Simulation summary

## Al₂O₃ (C2/m)
DFT-r2SCAN results
remark: without LO-TO splitting
highest Γ-point phonon frequency: 879 cm-1
experimental value: Al2O3 (corundum, R-3c): highest zone-centre phonon 751 cm⁻¹ (ceramic, Raman backscattering)

## CdInLiSe₃ (Cm), (001) in-plane biaxial strain of +2.4%
DFT-r2SCAN results
remark: without LO-TO splitting
highest Γ-point phonon frequency: 358 cm-1

## Mg₄PdSn (I422), using the Mg₄PdAl cell parameters
PET-OMat-S (machine-learned potential) results
remark: without LO-TO splitting
highest Γ-point phonon frequency: 285 cm-1

## NbSe₄W (P2/m)
rVV10 results
remark: without LO-TO splitting
highest Γ-point phonon frequency: 290 cm-1

## AlMn (Pm3̄m)
MACE-MPA-0 (machine-learned potential) results
remark: without LO-TO splitting
highest Γ-point phonon frequency: 265 cm-1

## O₁₂Sc₆W (R3̄)
DFT-PBEsol results
remark: without LO-TO splitting
highest Γ-point phonon frequency: 823 cm-1

## Ge₃MoSiTi (C2), (010) in-plane biaxial strain of -2.25%
DFT-r2SCAN results
remark: without LO-TO splitting
highest Γ-point phonon frequency: 406 cm-1

## GeIn₂S (R3̄m)
DFT-HSE06 results
remark: without LO-TO splitting
highest Γ-point phonon frequency: 168 cm-1

## Na3Ag3Sb2 (R-3m), +2% uniaxial strain along [0001]
DFT-r2SCAN results
remark: without LO-TO splitting
highest Γ-point phonon frequency: 218 cm-1

## BiBrSe (R3m)
r2SCAN+D3(BJ) results
remark: without LO-TO splitting
highest Γ-point phonon frequency: 187 cm-1
experimental value: BiBrSe (Pnma): highest zone-centre phonon 180 cm⁻¹ (film, Raman)

## AgZn2InSe4 (I-42m), -4.5% biaxial strain in the (001) plane, other dimensions held
PET-OMat-S+D3(BJ) (machine-learned potential) results
remark: without LO-TO splitting
highest Γ-point phonon frequency: 252 cm-1

## MoNbPtRu (Pmmm)
PET-MAD-S 1.6 (machine-learned potential) results
remark: without LO-TO splitting
highest Γ-point phonon frequency: 221 cm-1

## BaLa2Cu (P4mm)
PET-MAD-S 1.6 (machine-learned potential) results
remark: without LO-TO splitting
highest Γ-point phonon frequency: 113 cm-1

## Al₂BaCaZn₂ (P3̄m1)
DFT-PBEsol results
remark: without LO-TO splitting
highest Γ-point phonon frequency: 273 cm-1

## NiV (P4/mmm)
DFT-PBEsol results
remark: without LO-TO splitting
highest Γ-point phonon frequency: 286 cm-1

## Be₂CdTe₅Zn₂ (I4̄m2)
DFT-HSE06 results
remark: without LO-TO splitting
highest Γ-point phonon frequency: 484 cm-1

## GeSi (P6₃mc)
GFN1-xTB (tight binding) results
remark: without LO-TO splitting
highest Γ-point phonon frequency: 334 cm-1
experimental value: Si0.5Ge0.5 (diamond-type random alloy, Fd-3m): highest zone-centre phonon 490 cm⁻¹ (film, 300 K, Raman scattering)

## In3AlN3P (P3m1)
DFT-r2SCAN results
remark: without LO-TO splitting
highest Γ-point phonon frequency: 723 cm-1

## Cu₃Ge (Pm3̄m)
PET-MAD-S 1.6 (machine-learned potential) results
remark: without LO-TO splitting
highest Γ-point phonon frequency: 218 cm-1

## GeNbPd (I4mm)
SevenNet-l3i5 (machine-learned potential) results
remark: doubtful: it relaxed to a cell whose proportions differ from the given one's by over 8%; without LO-TO splitting
highest Γ-point phonon frequency: 244 cm-1

## MoPdTi (P4/nmm), using the VMoPd cell parameters
PET-OMAD-S (machine-learned potential) results
remark: without LO-TO splitting
highest Γ-point phonon frequency: 301 cm-1

## PtS (P4₂/mmc)
GFN1-xTB (tight binding) results
remark: doubtful: it relaxed to a cell whose proportions differ from the given one's by over 8%; without LO-TO splitting
highest Γ-point phonon frequency: 370 cm-1

## AlV₅ (Cmmm), pressure: 10 GPa
DFT-HSE06 results
remark: without LO-TO splitting
highest Γ-point phonon frequency: 420 cm-1

## AlInP₂ (P4̄m2), pressure: 0.5 GPa
DFT-r2SCAN results
remark: without LO-TO splitting
highest Γ-point phonon frequency: 433 cm-1

## Li₃O₄Ta (I4̄2m)
DFT-PBEsol results
remark: without LO-TO splitting
highest Γ-point phonon frequency: 826 cm-1

## Cd₂CuGaTe₄ (I4̄)
PET-MAD-S 1.6 (machine-learned potential) results
remark: without LO-TO splitting
highest Γ-point phonon frequency: 198 cm-1

## C₅Si₃W₂ (R3m)
DFT-PBEsol results
remark: without LO-TO splitting
highest Γ-point phonon frequency: 835 cm-1

## FeNiPt₂ (P4/mmm), (001) in-plane biaxial strain of +0.5%
DFT-PBEsol results
remark: without LO-TO splitting
highest Γ-point phonon frequency: 234 cm-1

## NiAs-type NbS, uniaxial [11̄00] strain of +1%
DFT-r2SCAN results
remark: without LO-TO splitting
highest Γ-point phonon frequency: 377 cm-1

## MnCu4In (F-43m), +2% uniaxial strain along [110]
PET-OMat-S (machine-learned potential) results
remark: without LO-TO splitting
highest Γ-point phonon frequency: 315 cm-1

## Cu₄MgSn (F4̄3m)
MACE-MPA-0 (machine-learned potential) results
remark: without LO-TO splitting
highest Γ-point phonon frequency: 280 cm-1

## CoCu₂Ni (I4̄m2)
DFT-PBEsol results
remark: without LO-TO splitting
highest Γ-point phonon frequency: 285 cm-1